First-principles data

r2SCAN+SOC gives substitutional Ti on the Pt site in NiAs-type PtSn (P6₃/mmc) (substituted fraction x = 1/16) a density of states N(E) averaged over approximately EF ± 0.4 eV of 0.404 states/eV per atom. OFR2 predicts that substitutional Pb on the Al site in delafossite CuAlO₂ (R-3m) (substituted fraction x = 1/13) has a net spin magnetic moment per cell of 0.999 μ_B and a maximum site-projected spin moment of 0.238 μ_B. vdW-DF3-opt2 predicts that a MoPt₃Pd₃(0001) slab (P6₃/m) (film thickness 11.2 Å) has a vacuum work function of 5.48 eV. DFT (r2SCAN) predicts that a MoIr₂(101) slab (I4₁/amd) (film thickness 7.6 Å) has a surface energy per unit area of 3.42 J/m^2. DFT (r2SCAN) gives BiInO₃ (R3c) an E_f of -1.57 eV/atom. hybrid DFT (HSE06) gives Lu₃NbO₇ (Cmcm) a theoretical band gap of 4.38 eV. Measurements on Lu3NbO7 (alloy, Fm-3m) find a band gap of 3.8 eV (absorption edge in optical transmission). hybrid DFT (HSE06) predicts that the (10-10) surface of ScCoGe (P-62m) (22.0 Å film) has a theoretical band gap of 0.00 eV. SevenNet-l3i5 (machine-learned potential) gives CaMgYZn (F-43m) an E_f of -0.16 eV/atom. vdW-DF3-opt2 predicts that YRu₄As₆P₆ (R-3) (remark: doubtful: it includes the strain energy of another functional's geometry) has an YRu₄P₁₂–YRu₄As₁₂ mixing energy (Im-3 endmembers as reference) of 28.35 meV atom⁻¹. MS0 predicts that an Ag₂AsSe₃(100) slab (Imm2) (film thickness 9.1 Å) (remark: doubtful: it includes the strain energy of another functional's geometry) has a surface energy per unit area of 0.15 J/m^2. DFT (r2SCAN) gives La₂Pt₄Al₃Si (P-4m2) a density of states N(E) averaged over approximately EF ± 0.4 eV of 0.559 states/eV per atom. DFT-LDA predicts that Ge substituting for Bi (8-fold site) in CuHf2Bi3 (P-4m2) (1 in 12) (remark: doubtful: it includes the strain energy of another functional's geometry) has an energy of substitution of -0.11 eV. DFT (r2SCAN) predicts that a Mg₆CuZn(100) slab (I4/mmm) (film thickness 11.0 Å) has a vacuum work function of 3.92 eV. DFT (PBEsol) gives a neutral Au vacancy (14-fold site) in Sc₅RhAu₄ (P4/mmm) (40 atoms per supercell, pure elements as reference) a formation enthalpy of 2.04 eV. DFT (r2SCAN) predicts that Ti₄TaCo₅ (P4/mmm) has a net magnetization of 0.56 μB/atom. hybrid DFT (HSE06) predicts that a neutral H interstitial in TaMn₂S₆ (C2/m) (calculated in a cell of 27 atoms) has a density of states N(E) averaged over approximately EF ± 0.4 eV of 0.195 states/eV per atom, a degree of spin polarisation around EF of 46.97 %, a net spin magnetic moment per cell of 16.52 μ_B and a maximum site-projected spin moment of 3.510 μ_B. DFT (r2SCAN) gives TiTaNi₂Al₂Si₂ (Pmm2) a density ρ of 6.922 g/cm3, an average distance from each atom to its closest neighbor of 2.541 Å, a lattice parameter a of 3.591 Å, a lattice constant b of 3.767 Å, a unit cell dimension c of 8.093 Å and an average distance between Al and its 12 nearest neighbours of 2.764 Å. DFT (PBEsol) predicts that substitutional Li on the Ni site in L12 PtNi₃ (substituted fraction x = 1/24) has a density of states N(E) averaged over approximately EF ± 0.4 eV of 1.459 states/eV per atom, a degree of spin polarisation around EF of -48.55 %, a net spin magnetic moment per cell of 17.91 μ_B and a maximum site-projected spin moment of 0.807 μ_B. DFT (r2SCAN) predicts that FeIr4ZnGa2 (P4/mmm) has a density of states N(E) averaged over approximately EF ± 0.4 eV of 0.202 states/eV per atom, a degree of spin polarisation around EF of 13.19 % and a maximum site-projected spin moment of 3.441 μ_B. DFT (r2SCAN) gives substitutional Pb on the Sn site (next to 4 S and 2 Se) in a sheet of HfSn₂S₃Se₃ (doped with 16.7% lead) a valence band maximum below the vacuum level of 6.38 eV. DFT (PBEsol) gives substitutional Zn on the Al site in Sr₂AlNbO₆ (Fm-3m) (substituted fraction x = 1/4) an energy of substitution of 6.25 eV. DFT (PBEsol) gives Ti substituting for Zr in ZrAg2 (I4/mmm) (1 in 9) an energy of substitution of 0.43 eV. DFT (r2SCAN) gives a (001) film of MgV5Ru6 (about 13 Å thick ({110} on the underlying cubic axes), with Os for the outermost Ru) a theoretical band gap of 0.00 eV. Stillinger-Weber (force field) predicts that a Cd₅ZnSe₆(10-10) slab (P31m) (film thickness 12.8 Å) has a surface energy per unit area of 0.79 J/m^2. DFT (PBEsol) predicts that PdAg₈ (I4/mmm) has a density of states N(E) averaged over approximately EF ± 0.4 eV of 0.261 states/eV per atom. r2SCAN+SOC predicts that a NbRh₃(111) slab (Pm-3m) (film thickness 4.4 Å) has a density of states N(E) averaged over approximately EF ± 0.2 eV of 1.056 states/eV per atom. DFT (r2SCAN) gives Ni2AuAgSn4 (C2/m) a volume per atom of 19.6 Å^3/atom. r2SCAN+SOC gives an AuZn₂Ga(110) slab (P4/mmm) (film thickness 12.3 Å) a surface energy per unit area of 0.50 J/m^2. DFT (PBEsol) predicts that a neutral In vacancy (site 2 of 3) in In₅Sn₃ (P4/mmm) (calculated in a cell of 32 atoms) (remark: doubtful) has a density of states N(E) averaged over approximately EF ± 0.4 eV of 0.473 states/eV per atom. hybrid DFT (HSE06) predicts that Nb₃MoCo₄Si₄ (Pm) has an E_f of -0.54 eV/atom. rVV10 gives a neutral Br-on-Pu antisite in PuBr3 (Cmcm) (24-atom cell) (remark: doubtful) a density of states N(E) averaged over approximately EF ± 0.4 eV of 1.099 states/eV per atom and a degree of spin polarisation around EF of 80.31 %. BLYP predicts that a Cu₂P(111) slab (Fm-3m) (film thickness 12.5 Å) has a theoretical band gap of 0.00 eV.